Calculated properties

NiAgCu4Al2 (No. 160); EAM (force field); lowest ω_opt(Γ) (< 0 if imaginary) 65.06 cm⁻¹
quartz (SiO2) (No. 154), -2% biaxial strain in the (0001) plane; PET-MAD-S 1.6 (machine-learned potential); volume per atom 12.2 Å³ per atom [experiment: unstrained SiO2 (P3221): volume 12.56 Å³/atom (diffraction)]
FePb2TaO6 (No. 12); r2SCAN (remark: doubtful); orientationally averaged effective hole mass (harmonic average) 0.787 m_e
Ti4MoCAs4 (No. 156); revPBE; calculated bandgap energy 0.00 eV
CrB-type ZrNi, -1.6% biaxial strain in the (001) plane; r2SCAN; N(E) within ~0.2 eV of EF 0.568 states/eV per atom; average vF 3.407 10⁵ m/s; strain energy Es 4.899 meV per atom; mean in-plane stress σ∥ (positive = tensile) -2.830 GPa
Cu6GaPb (No. 25), -1% uniaxial strain along [100]; r2SCAN; N(E) within ~0.2 eV of EF 0.280 states/eV per atom
KCrAs2S7 (C2), +0.8% biaxial strain in the (001) plane; PBEsol; magnetic moment per atom 0.27 Bohr magnetons per atom
NbP (No. 109); PBE; lowest ω_opt(Γ) (< 0 if imaginary) 179.6 cm⁻¹
Ni2AuSn (No. 225); PET-OMat-S (machine-learned potential) (remark: without LO-TO splitting); highest phonon wavenumber at q = 0 (without LO–TO splitting) 188 cm⁻¹
CrGa4 (No. 12); PBE; formation energy from the elements 0.06 eV atom⁻¹
Li3CuO3 (No. 136), +3% biaxial strain in the (001) plane, other dimensions held; PBE; strain energy Es 8.667 meV per atom; mean in-plane stress σ∥ (positive = tensile) 4.984 GPa
Na2OsS4 (No. 189); PBEsol (remark: doubtful: it includes the strain energy of another functional's geometry); formation energy from the elements -0.43 eV atom⁻¹
NiAuSn8 (No. 21), +1.5% uniaxial strain along [001]; PBE; N(E) within ~0.2 eV of EF 0.424 states/eV per atom; σ_uniaxial (tensile > 0) 1.280 GPa
BaCaH4 (No. 31); PET-OMat-S (machine-learned potential) (remark: without LO-TO splitting); highest phonon wavenumber at q = 0 (without LO–TO splitting) 1007 cm⁻¹
KFe2As2 (No. 139); PBEsol (remark: doubtful: it includes the strain energy of another functional's geometry); formation energy from the elements -0.30 eV atom⁻¹
Zn2As2O7 (No. 12), +2% biaxial strain in the (010) plane, other dimensions held; PET-OMat-S (machine-learned potential); strain energy Es 7.289 meV per atom; mean in-plane stress σ∥ (positive = tensile) 4.423 GPa
Mo6Mn2Co4C (No. 227); PBE; magnetic moment per atom 0.20 Bohr magnetons per atom
AlBN2 (No. 187); SCAN (remark: doubtful: it includes the strain energy of another functional's geometry); formation energy from the elements -0.63 eV atom⁻¹
InGaAlAs3 (No. 156); LDA; elastic stiffness constant C44 32.11 GPa; Voigt-Reuss-Hill Poisson ratio ν_VRH 0.270; hardness (Vickers, empirical estimate) 5.547 GPa; longitudinal sound speed in the polycrystalline material 4.817 km s⁻¹; isotropic aggregate VS 2.702 km s⁻¹; elastic-constant Debye temperature TD 310.4 K
ZrNiAl (P-62m), +1% biaxial strain in the (11-20) plane; PBE; N(E) within ~0.2 eV of EF 0.559 states/eV per atom; strain energy Es 2.032 meV per atom; mean in-plane stress σ∥ (positive = tensile) 2.056 GPa
Tl4AsF (No. 166); r2SCAN (remark: doubtful); N(E) within ~0.2 eV of EF 0.324 states/eV per atom
ZrCu (No. 129); PBE; N(E) within ~0.2 eV of EF 0.590 states/eV per atom; average vF 4.725 10⁵ m/s
BN (No. 187); LDA; bulk modulus 140 GPa [experiment: BN (zincblende, F-43m): bulk modulus 381 GPa (single crystal, Brillouin scattering)]
MoN (No. 194); PET-OMAD-S (machine-learned potential); volume per atom 9.8 Å³ per atom [experiment: MoN (P63mc): volume 10.01 Å³/atom (diffraction)]